When BaYPd2Al4 [Amm2] is calculated with PBEsol (remark: without LO-TO splitting), the highest optical phonon frequency at Γ is 332 cm-1.
When Rb2PbCd2Se4 [C2/m] (+3% uniaxial strain parallel to [010]) is calculated with r2SCAN (remark: without LO-TO splitting), the highest optical phonon frequency at Γ is 198 cm-1.
We ran HSE06+D3(BJ) on ordered In0.5Ga0.5BiS [Cm] (applied [001]–[010] shear of +2.25%) (remark: without LO-TO splitting) and found that its highest optical phonon frequency at Γ is 297 cm-1.
When ordered Zn0.5Hg0.5S [P3m1] is calculated with SevenNet-l3i5+D3(BJ) (machine-learned potential) (remark: without LO-TO splitting), the highest optical phonon frequency at Γ is 330 cm-1.
We ran PBEsol on ordered Ba3Mg0.5Zn0.5O4 [R32] (remark: without LO-TO splitting) and found that its highest optical phonon frequency at Γ is 635 cm-1.
We ran PBEsol on Sr2Ca2Bi2S [I4/mmm] (-1.5% uniaxial strain along [001]) (remark: without LO-TO splitting) and found that its highest optical phonon frequency at Γ is 391 cm-1.
When Mg2Y3Sn [P-3m1] is calculated with HSE06 (remark: without LO-TO splitting), the highest optical phonon frequency at Γ is 246 cm-1.
We ran PBEsol on ZnNbF6 [P312] (P = 10 GPa) (remark: without LO-TO splitting) and found that its highest optical phonon frequency at Γ is 639 cm-1.
When AlNi2Cu3 [P6/mmm] is calculated with HSE12s (remark: without LO-TO splitting), the highest optical phonon frequency at Γ is 392 cm-1.
When Rb2AgIrCl6 [P-3m1] is calculated with r2SCAN (remark: without LO-TO splitting), the highest optical phonon frequency at Γ is 312 cm-1.
When Nb2WAlC2 [P63mc] is calculated with PET-OMAD-S (machine-learned potential) (remark: without LO-TO splitting), the highest optical phonon frequency at Γ is 646 cm-1.
When TaRu2Cu [I-4m2] is calculated with PBEsol (remark: without LO-TO splitting), the highest optical phonon frequency at Γ is 227 cm-1.
We ran PBEsol on MnCuZn6 [P4/mmm] (-1% biaxial strain parallel to (001)) (remark: doubtful: it relaxed to a cell whose proportions differ from the given one's by over 8%; without LO-TO splitting) and found that its highest optical phonon frequency at Γ is 234 cm-1.
We ran r2SCAN on FrCsAt2 [P4/mmm] (+1.6% (001) biaxial strain, out-of-plane dimension fixed) (remark: without LO-TO splitting) and found that its highest optical phonon frequency at Γ is 48 cm-1.
We ran PBEsol on Ba2PbSnSe3S [Pm] (-1% uniaxial strain parallel to [001]) (remark: without LO-TO splitting) and found that its highest optical phonon frequency at Γ is 188 cm-1.
We ran r2SCAN+D3(BJ) on MoVS2Se2 [P3m1] (P = 3 GPa) (remark: without LO-TO splitting) and found that its highest optical phonon frequency at Γ is 445 cm-1.
We ran r2SCAN on Mn3ZnC [Pm-3m] (+1.2% biaxial strain parallel to (110)) (remark: without LO-TO splitting) and found that its highest optical phonon frequency at Γ is 662 cm-1.
When HfZrNb2V4Ge4 [I4mm] is calculated with PBEsol (remark: without LO-TO splitting), the highest optical phonon frequency at Γ is 330 cm-1.
We ran HSE06 on NiAs-type aluminium arsenide (remark: without LO-TO splitting) and found that its highest optical phonon frequency at Γ is 414 cm-1. As measured, AlAs (zinc blende, F-43m) has a highest zone-centre phonon of 363 cm⁻¹ (Raman).
We ran PBEsol on Nb2Ti2CN2 [Imm2] (remark: without LO-TO splitting) and found that its highest optical phonon frequency at Γ is 731 cm-1.
We ran rVV10 on ε-indium(II) selenide (remark: without LO-TO splitting) and found that its highest optical phonon frequency at Γ is 211 cm-1. As measured, InSe (P-6m2) has a highest zone-centre phonon of 226 cm⁻¹ (Raman scattering).
When C40 CrSi2 [P6222] (at 5 GPa) is calculated with r2SCAN (remark: without LO-TO splitting), the highest optical phonon frequency at Γ is 508 cm-1. In experiments on CrSi2 (P6222), the highest zone-centre phonon is 456 cm⁻¹ (the highest Raman-active mode, at 295 K, by Raman spectroscopy, on a single crystal).
When BaLu2O3 [P-3m1] is calculated with r2SCAN (remark: without LO-TO splitting), the highest optical phonon frequency at Γ is 427 cm-1.
When ordered Sn0.4Ge0.6S0.4Se0.6 [R3m] is calculated with MACE-MPA-0 (machine-learned potential) (remark: without LO-TO splitting), the highest optical phonon frequency at Γ is 239 cm-1.
We ran PBEsol on CsBr [P63/mmc] (remark: without LO-TO splitting) and found that its highest optical phonon frequency at Γ is 85 cm-1. In the lab, CsBr (Pm-3m) shows a highest zone-centre phonon of 76.39 cm⁻¹ (measured phonon dispersion).
When CaMg3 [Fm-3m] is calculated with PET-OMAD-S (machine-learned potential) (remark: without LO-TO splitting), the highest optical phonon frequency at Γ is 229 cm-1.
We ran MACE-MPA-0 (machine-learned potential) on γ-Si3N4 [Fd-3m] (remark: without LO-TO splitting) and found that its highest optical phonon frequency at Γ is 939 cm-1. As measured, Si3N4 (P63/m) has a highest zone-centre phonon of 1047 cm⁻¹ (Raman).
We ran LDA on RbCdP [P63/mmc] (remark: without LO-TO splitting) and found that its highest optical phonon frequency at Γ is 286 cm-1.
We ran PBEsol on α-bismuth iron oxide (-1% biaxial strain parallel to (0001)) (remark: without LO-TO splitting) and found that its highest optical phonon frequency at Γ is 573 cm-1. Experiment gives unstrained BiFeO3 (R3c) a highest zone-centre phonon of 598.84 cm⁻¹ (E mode, highest Raman-active mode).
When tungsten digermanide (WGe2) [I4/mmm] (+1.5% uniaxial strain parallel to [100]) is calculated with HSE06 (remark: without LO-TO splitting), the highest optical phonon frequency at Γ is 283 cm-1.
When In5NSb4 [I-4] is calculated with optPBE-vdW (remark: without LO-TO splitting), the highest optical phonon frequency at Γ is 419 cm-1.
We ran PBEsol on Li2VI3F [Immm] (remark: without LO-TO splitting) and found that its highest optical phonon frequency at Γ is 479 cm-1.